We ran PBEsol on hexagonal Ge1 Pt6 Si2 (P-6) (at 9 GPa) and found that its cell parameter a is 6.491 Å, its lattice constant c is 3.481 Å, its mass density is 16.99 g cm⁻³, its average distance from each atom to its closest neighbor is 2.443 Å and its average distance from the Pt site to its first coordination shell is 2.658 Å.

We ran PBE on beta-quartz GeO2 and found that its average volume per atom is 16.9 Å3/atom. Measurements on GeO2 (P42/mnm) find a volume of 9.22 Å³/atom (diffraction).

When monoclinic Al2 Ga2 In1 P6 Y1 (Cm) (-0.8% biaxial strain in the (010) plane) is calculated with HSE06@PBE, the theoretical Eg (direct) is 2.027 eV.

We ran r2SCAN on A15 Nb3Ga (remark: doubtful: the average over energy may be far from the value at the Fermi level itself, and can even change the other way) and found that its N(E) within ~0.2 eV of EF is 1.429 states/eV per atom.

When γ-WO3 (+1% biaxial strain in the (001) plane) is calculated with HSE06@PBE, the theoretical VBM–CBM gap is 2.93 eV. Measurements on WO3 (P21/c) find a band gap of 2.8 eV (n-type).

We ran MACE-MPA-0 (machine-learned potential) on tetragonal C1 N1 Ti2 (P4/mmm) and found that its average volume per atom is 9.8 Å3/atom.

We ran PET-OMat-S+D3(BJ) (machine-learned potential) on monoclinic tantalum niobium antimonide (TaNb2Sb3) (Cm) and found that its formation enthalpy is -0.12 eV/atom.

When Ge2SbInTe5 (P3m1) (on the lattice of Ge2SbGaTe5) is calculated with rVV10, the average distance from each atom to its closest neighbor is 2.950 Å and the average of the 3 shortest interatomic distances from the In site is 2.904 Å.

When GeTe (F-43m) is calculated with LDA, the total energy with respect to the NaCl-type structure is 366.8 meV/atom.

We ran PBEsol on hexagonal potassium sulfide (K2S) (P6_3/mmc) and found that its cell parameter a is 5.204 Å, its mass density is 2.229 g cm⁻³ and its average distance from each atom to its closest neighbor is 3.162 Å. In experiments on K2S (Fm-3m), the density is 1805 kg/m³, or 1.805 g/cm³ (287 K).

We ran PET-OMat-S (machine-learned potential) on GaAlP2 (R3m) (on the lattice of GaAlAs2) and found that its bulk modulus B is 42 GPa.

When rhombohedral Nb7Co6 intermetallic (R-3m) (+4.5% biaxial strain in the (0001) plane) is calculated with LDA, the theoretical VBM–CBM gap is 0.00 eV.